First-principles data

[DFT (r2SCAN)] IrAl intermetallic in P3m1: density = 12.71 g/cm³, mean distance to the nearest neighbour = 2.535 Å, lattice constant a = 2.826 Å, lattice constant c = 12.42 Å, mean distance from the Ir site to its 12 nearest neighbours = 2.736 Å; vs measured: IrAl (Pm-3m): density = 13.709 g/cm³ (X-ray)
[DFT (PBEsol)] yttrium indium copper oxide (YIn₃Cu₄O₈) in R3̄m: volume = 14 Å³/atom
[PET-OMAD-S (machine-learned potential)] CdO in Pm-3m: energy relative to the rocksalt structure = 381.7 meV/atom
[CHGNet 0.3.0+D3(BJ) (machine-learned potential)] lithium mercury bromide (LiHgBr₃) in C2/m (remark: without LO-TO splitting): highest zone-center phonon frequency = 235 cm-1
[revPBE0] ordered Ge₀.₂₅Si₀.₇₅ in P4̄m2, at 0.5 gigapascals: calculated smallest direct gap = 1.923 eV
[PET-OMAD-S (machine-learned potential)] YCu4Ga in Cmmm: bulk modulus = 111 GPa
[DFT (r2SCAN)] yttrium fluorosulfide (YSF) in Pnma: volume = 19 Å³/atom; vs measured: YSF (P63/mmc): volume = 19.75 Å³/atom (diffraction)
[PET-MAD-S 1.6 (machine-learned potential)] Cd5HgS5Se in P3m1: volume = 26 Å³/atom
[DFT (r2SCAN)] ZrCu₂Ni₂Ga intermetallic in Imm2, (001) plane strained biaxially by -1%: lattice constant a = 4.704 Å, lattice constant b = 4.856 Å, lattice constant c = 6.879 Å, density = 8.570 g/cm³, mean distance to the nearest neighbour = 2.509 Å, shortest distance from Ga to its first shell of neighbours = 2.763 Å
[PET-OMAD-S (machine-learned potential)] Sc₂RuIr intermetallic in P4/mmm: shear modulus (Hill average) = 71.97 GPa, Young's modulus (Hill average) = 186.7 GPa, highest zone-centre vibration of the computed cell = 288.6 cm⁻¹, energy of mixing from ScIr and ScRu in the Pm-3m structure = -39.55 meV/atom, Poisson's ratio (Hill average) = 0.297, longitudinal speed of sound in a polycrystal = 5.005 km/s
[PET-OMat-S (machine-learned potential)] HfTi2InB in P4/mmm: shear modulus (Hill average) = 84.02 GPa, Young's modulus (Hill average) = 204.9 GPa, elastic constant C11 = 255.2 GPa, elastic constant C12 = 61.13 GPa, elastic constant C13 = 45.50 GPa, elastic constant C33 = 281.3 GPa
[SCAN] MgRbSbI₆ in P312: calculated smallest direct gap = 2.703 eV
[DFT (LDA)] 1T-titanium diselenide, uniaxial [11̄00] strain of +2.4%: volume = 20 Å³/atom; vs measured: unstrained TiSe2 (P-3m1): volume = 21.60 Å³/atom (diffraction)
[rVV10] MgTl2Se4 in R-3m: shear modulus (Hill average) = 11.26 GPa, Young's modulus (Hill average) = 30.26 GPa, elastic constant C11 = 52.59 GPa, elastic constant C12 = 28.84 GPa, elastic constant C13 = 17.77 GPa, elastic constant C33 = 58.14 GPa
[DFT (r2SCAN)] CoIr₇ intermetallic in Fm3̄m: volume = 14 Å³/atom
[MACE-MPA-0 (machine-learned potential)] HgAg₂GeTe₄ in I4̄, (001) plane strained biaxially by -0.75%: energy relative to the unstrained cell = 0.349 meV/atom, mean in-plane stress, positive in tension = -0.217 GPa
[optB86b-vdW] VPd₃Au₂ intermetallic in Cmmm, same cell size and shape as TiPd₃Au₂: density of states within about 0.2 eV of the Fermi level = 0.957 states/eV per atom, spin polarisation near the Fermi level = 50.29 %, largest spin moment on one atom = 1.503 μB
[DFT (r2SCAN)] In2AlP2As in P-3m1: formation energy = -0.2 eV/atom
[rev-vdW-DF2] Hf2IClBr4 in Pm: formation energy = -1.6 eV/atom
[r²SCAN+D3(BJ)] ordered GaAlTe₁.₅S₁.₅ in Cm: volume = 24 Å³/atom
[DFT (r2SCAN)] strontium bismuth hydride (Sr₂BiH₂) in I4/mmm, same cell size and shape as Sr₂BiF₂: mean distance to the nearest neighbour = 2.702 Å, mean distance from the H site to its 4 nearest neighbours = 2.474 Å
[r²SCAN+D3(BJ)] magnesium aluminum tin oxide (MgAl₂SnO₆) in P3̄m1: mean electron effective mass = 0.46 m_e
[PET-MAD-S 1.6 (machine-learned potential)] Ga₃BP₄ in Amm2: lowest optical phonon at the zone centre (negative if imaginary) = 86.61 cm⁻¹, mean lattice thermal conductivity at 300 K = 35.12 W/(m K), mean lattice thermal conductivity at 300 K with a single isotope of each element = 36.77 W/(m K)
[DFT (PBEsol)] copper mercury aluminum sulfide (CuHg₂AlS₄) in I4̄: bulk modulus = 73 GPa
[hybrid DFT (HSE06)] YPd4Ag in F-43m: density of states within about 0.2 eV of the Fermi level = 0.624 states/eV per atom, shear modulus (Hill average) = 48.21 GPa, Young's modulus (Hill average) = 128.7 GPa, elastic constant C11 = 181.3 GPa, elastic constant C12 = 103.6 GPa, elastic constant C44 = 55.71 GPa
[SevenNet-l3i5 (machine-learned potential)] titanite-type CaSi2O5 in C2/c: volume = 10 Å³/atom; vs measured: volume = 10.00 Å³/atom (diffraction)
[PET-MAD-S 1.6 (machine-learned potential)] yttrium copper lead sulfide (Y₃CuPbS₇) in P6₃: bulk modulus = 62 GPa
[HSE06+D3] zinc iodide (ZnI₂) in P3̄m1: lowest optical phonon at the zone centre (negative if imaginary) = 47.62 cm⁻¹
[r²SCAN+rVV10] molybdenum bromide (MoBr₆) in R3̄ (remark: without LO-TO splitting): highest zone-center phonon frequency = 233 cm-1
[r²SCAN+D3(BJ)-ATM] aluminum tantalate (AlTaO₄) in F4̄3m, same cell size and shape as GaTaO₄ (remark: without LO-TO splitting): highest zone-center phonon frequency = 992 cm-1
[DFT (PBEsol)] FeCo₂Ga₄ intermetallic in I4/mmm: net magnetic moment = 0.0 μB/atom
[hybrid DFT (HSE06)] Hf2PtS2Se4 in P3m1 (remark: doubtful: it includes the strain energy of another functional's geometry): formation energy = -1.2 eV/atom